DFT results

W₃Rh₅ (No. 38), at 6 GPa | r2SCAN meta-GGA | lowest zone-center optical phonon frequency (negative if imaginary) 100.3 cm⁻¹
SrScAgTe3 (Cmcm) | MACE-MPA-0+D3(BJ) (machine-learned potential) | incompressibility 41 GPa
Ca4AsSe2Cl (I4/mmm) | DFT (PBEsol) (remark: doubtful) | electron effective mass m* 0.39 m₀
RbSrCaO₆I (No. 146) | DFT (PBEsol) | calculated direct band gap 2.882 eV
AcLuS₃ (No. 63) | MACE-MPA-0 (machine-learned potential) | lowest zone-center optical phonon frequency (negative if imaginary) 50.75 cm⁻¹
Ni2Sn (P4/nmm) | SCAN+rVV10 | DOS within ~0.2 eV of E_F 0.538 states/eV per atom
HfTiAu (No. 129) | HSE06 hybrid DFT | elastic stiffness c33 198.8 GPa | elastic stiffness c44 92.88 GPa | polycrystalline Poisson's ratio ν (Hill average) 0.286 | polycrystalline P-wave velocity 4.357 km/s | aggregate shear-wave velocity V_S 2.387 km/s | Debye temperature (elastic) 299.0 K
Y₄C₂SbP (No. 187), on the lattice of Sc4C2SbP | HISS | calculated energy gap 0.0 eV
6H-silicon carbide (No. 186) | HSE06 hybrid DFT | calculated energy gap 2.9 eV; vs measured: band gap = 3.0 eV (6H, indirect)
WHf₃S₈ (No. 187) | r²SCAN+rVV10 | average volume per atom 21 Å³/atom
CuGaAl (No. 129) | r²SCAN+SOC | DOS within ~0.2 eV of E_F 0.266 states/eV per atom
VWSi₂C₄ (No. 156), on the lattice of NbWSi2C4 | DFT (PBEsol) (remark: without LO-TO splitting) | highest optical phonon frequency at Γ 734 cm⁻¹
AlGa2B2P5 (Imm2) | r2SCAN meta-GGA | hole effective mass (harmonic mean over directions) 0.300 m₀ | highest zone-center phonon frequency of the computed cell 693.7 cm⁻¹ | excess enthalpy over a mechanical mixture of Imm2 Al₃B₂P₅ and Imm2 Ga₃B₂P₅ -2.840 meV atom⁻¹
MgAlGaSnAs4 (I-4) | PBE0 | calculated energy gap 2.1 eV
Y₂HfN₂ (No. 12) | r²SCAN+D3(BJ) | DOS within ~0.4 eV of E_F 0.560 states/eV per atom | highest zone-center phonon frequency of the computed cell 497.9 cm⁻¹
MoN₂F₄ (No. 2), +0.8% uniaxial strain along [100] | HISS | maximum local spin moment 1.237 Bohr magnetons
CaLaNi₂Si₄ (No. 38), at 4 GPa | DFT (PBEsol) (remark: without LO-TO splitting) | highest optical phonon frequency at Γ 423 cm⁻¹
molybdenum diphosphide (No. 36) | PBEsol+DMFT | calculated energy gap 0.0 eV; vs measured: band gap = 0 eV (orthorhombic Cmc21, metallic, no gap)
Fe3Se4 (Fd-3m), at 5 GPa | DFT-LDA (remark: doubtful) | DOS within ~0.4 eV of E_F 1.119 states/eV per atom | degree of spin polarisation around E_F -25.43 % | maximum local spin moment 0.858 Bohr magnetons; vs measured: Fe3Se4 (monoclinic, pseudo NiAs type, C2/m) at ambient pressure: ordered moment = 2.27 μB (powder, for Fe, 4.2 K, Fe(2) site, 4(i), neutron diffraction)
CdZn₄Te₅ (No. 160) | DFT-LDA | electron effective mass m* 0.06 m₀
Hf₄SnPbAs₆ (No. 121) | r2SCAN meta-GGA | average volume per atom 20 Å³/atom
BaPbCl₄ (No. 123) | r²SCAN-L | E_f -2.1 eV atom⁻¹
MgHf₃N₄ (No. 221) | PET-OMAD-S (machine-learned potential) | average volume per atom 11 Å³/atom
RbAu₂PS₄ (No. 23), on the lattice of RbAu2PSe4 | r2SCAN meta-GGA | lowest zone-center optical phonon frequency (negative if imaginary) 20.42 cm⁻¹
Mg₃Ti₂ (No. 166), on the lattice of Mg3Hf2 | r2SCAN meta-GGA | lowest zone-center optical phonon frequency (negative if imaginary) 63.78 cm⁻¹
3R-molybdenum diselenide, +1.5% uniaxial strain along [11-20], other dimensions held | PET-OMAD-S+D3(BJ) (machine-learned potential) | energy relative to the unstrained structure 2.406 meV atom⁻¹ | stress along the uniaxial loading direction (positive for tension) 2.764 GPa
Pb₄CdHgS₄Se₂ (No. 1) | WC (remark: doubtful: it includes the strain energy of another functional's geometry) | excess enthalpy over a mechanical mixture of Cm Pb₂CdS₂Se and Cm Pb₂HgS₂Se 0.297 meV atom⁻¹
TiRh₄Zn₂Ge (No. 123) | r²SCAN+D3(BJ) | average volume per atom 13 Å³/atom
Ba₃Mg₂Cu₂P₄ (No. 164), on the lattice of Ba3Mg2Cu2As4 | PET-MAD-S 1.6 (machine-learned potential) (remark: without LO-TO splitting) | highest optical phonon frequency at Γ 318 cm⁻¹
Cd₂Zn₃O₅ (No. 8), -2.4% uniaxial strain along [100] | r2SCAN meta-GGA | energy relative to the unstrained structure 2.862 meV atom⁻¹ | stress along the uniaxial loading direction (positive for tension) -2.799 GPa
ScAl₅N₆ (No. 156), -3% biaxial strain in the (0001) plane | r2SCAN meta-GGA | lattice parameter a 3.067 Å | c-axis lattice parameter 15.56 Å | volumetric mass density 3.457 g/cm³ | ⟨d_NN⟩ 1.883 Å | shortest Al–X distance (X in the first shell) 1.873 Å | longest center-to-vertex distance in the Al coordination polyhedron 1.893 Å
2H-tungsten disulphide, +2% biaxial strain in the (0001) plane | r²SCAN+D3(BJ) | lowest zone-center optical phonon frequency (negative if imaginary) 25.33 cm⁻¹ | Tr(κ_L)/3 at 300 K 115.4 W/(m·K) | basal-plane (⊥ c) lattice thermal conductivity at T = 300 K 171.3 W/(m·K) | phonon thermal conductivity along the c-axis at 300 K 3.503 W/(m·K) | lattice thermal conductivity (κ_xx + κ_yy + κ_zz)/3 at 300 K with one isotope per element 157.8 W/(m·K); vs measured: unstrained WS2 (P63/mmc): thermal conductivity = 53 W/(m K) (bilayer), thermal conductivity = 124 W/(m K) (in the basal plane, 295 K), thermal conductivity = 1.7 W/(m K) (along c, 295 K)